RuO2 (space group C2/m) by HISS (remark: doubtful) => calculated minimum vertical band gap 1.296 eV
Cs2MgBr2Cl2 (space group I4/mmm) by DD-RSH-CAM => calculated minimum vertical band gap 7.430 eV
ordered Rb0.5Li1.5S (space group C2/m), biaxially strained by +0.75% in the (100) plane by r2SCAN meta-GGA => calculated minimum vertical band gap 3.738 eV
SnF4 (space group C2/c), at a pressure of 4 GPa by rVV10 => calculated minimum vertical band gap 2.865 eV
Hg4Zn4Se7Te (space group P3m1) by r²SCAN0 => calculated minimum vertical band gap 0.627 eV
Ca3P2 (space group P63/mmc) by GW (G0W0@r²SCAN) => calculated minimum vertical band gap 2.944 eV, median optical transition energy 5.584 eV
C20H17ClN2O4 (space group P1), at a pressure of 8 GPa by HSE06+D3 => calculated minimum vertical band gap 3.930 eV, harmonic mean of the directional hole effective masses 2.033 m₀
CsBe4As3 (space group P4/mmm), +1.5% uniaxial strain parallel to [001] by HSE06 hybrid DFT => calculated minimum vertical band gap 1.382 eV, harmonic mean of the directional hole effective masses 0.273 m₀, strain energy per atom 0.911 meV/atom, uniaxial stress (tension positive) 1.043 GPa
BaYSe2Cl (space group P4/mmm) by CAM-B3LYP => calculated minimum vertical band gap 5.514 eV
ordered In0.5Ga0.5P0.75As0.25 (space group Pm), ε_biax = +1.5% in the (001) plane, all other strains zero by DFT-LDA (remark: doubtful: the gap is so narrow that the bands may be crossed or inverted) => calculated minimum vertical band gap 0.067 eV
C10H8Br2Cl2N2Pd (space group P-1), at a pressure of 1 GPa by HSE06+D3(BJ) => calculated minimum vertical band gap 4.157 eV, harmonic mean of the directional hole effective masses 1.959 m₀
GaB4N3P2 (space group R3m) by GW (G0W0@HSE06) => calculated minimum vertical band gap 2.248 eV, median optical transition energy 9.124 eV
rhombohedral Sb2Te3, [1-100], [0001] shear strain component = +2.25% by HSE06+D3 => calculated minimum vertical band gap 0.370 eV, strain energy per atom 1.017 meV/atom, shear stress 0.426 GPa
C2H5N11O2 (space group P-1), at a pressure of 1.5 GPa by DFT-LDA => calculated minimum vertical band gap 1.808 eV
SbIn3Te6 (space group P21/m) by HSE06 hybrid DFT => calculated minimum vertical band gap 1.093 eV
BeAg2SnTe3S (space group P1) by DFT-LDA => calculated minimum vertical band gap 0.373 eV
C18H10F3NO6S4 (space group P-1), at a pressure of 1 GPa by HSE06+D3(BJ) (remark: doubtful: the cell isn't fully relaxed) => calculated minimum vertical band gap 1.795 eV, harmonic mean of the directional hole effective masses 5.901 m₀
C9Cl5N (space group P-1) by HSE06+D3 => calculated minimum vertical band gap 3.467 eV
YTaN2O (space group P4mm), on the lattice of LaTaN2O by HSE06 hybrid DFT => calculated minimum vertical band gap 2.062 eV [lab value: unstrained YTaN2O (alloy, Pnma): band gap = 2.1 eV (diffuse reflectance)]
tetragonal SrZrO3, at a pressure of 3 GPa by HSE06 hybrid DFT => calculated minimum vertical band gap 5.383 eV
PbZnTe2 (space group R3m), -1% biaxial strain in the (0001) plane by DD-r²SCANH => calculated minimum vertical band gap 1.524 eV
PtSeS (space group Pm), Pm chemical order, 46% hetero-pairs by HSE06+D3 => calculated minimum vertical band gap 1.457 eV, energy per atom referenced to the P2/m-ordered phase with 67% unlike pairs 5.926 meV/atom
ordered Sn0.25Ge0.75Se0.5Te0.5 (space group R3m), -1.5% uniaxial strain parallel to [1-100] by HSE06 hybrid DFT => calculated minimum vertical band gap 0.729 eV
C10H6Se2 (space group P-1), biaxially strained by -1% in the (001) plane by r²SCAN+D3(BJ) => calculated minimum vertical band gap 2.438 eV